Calculated properties

formula; space group; system; functional; volume [Å³/atom]; lab value
GaInS3; Cmc21, No. 36; uniaxial strain ∥ [001]: +0.5%; rev-vdW-DF2; 22.6; -
Cu3Au-type HfIr3; -; at p = 2 GPa; HSE06 hybrid DFT; 15.1; HfIr3 (Pm-3m) at ambient pressure: volume 15.23 Å³/atom (diffraction)
NaCd2AlTe4; I-42m; -; r2SCAN meta-GGA; 34.6; -
BeGeNa2P2; P3m1, No. 156; -; PET-OMAD-S (machine-learned potential); 19.4; -
CuGaU; P63/mmc, No. 194; -; HSE06 hybrid DFT; 17.2; -
Ge4Ti3Zr2; P21/c, No. 14; at p = 8 GPa; r2SCAN meta-GGA; 16.2; -
GeIr; P21/c, No. 14; -; r2SCAN meta-GGA; 15.1; GeIr (Pnma): volume 15.37 Å³/atom (diffraction)
ordered Sn2.5Si0.5C2; R3m, No. 160; at p = 8 GPa; rev-vdW-DF2; 15.9; -
CaPb2Te3; Immm, No. 71; uniaxial strain ∥ [010]: +0.5%; DFT (PBEsol); 32.9; -
Pd3Pt3Y2; Pmmm, No. 47; -; LAK; 18.3; -
CuGaO6Si2; R3, No. 146; at p = 20 GPa; r2SCAN meta-GGA; 8.3; -
InTe; Pm-3m; -; PET-MAD-S 1.6 (machine-learned potential); 28.5; InTe (Fm-3m): volume 29.22 Å³/atom (diffraction)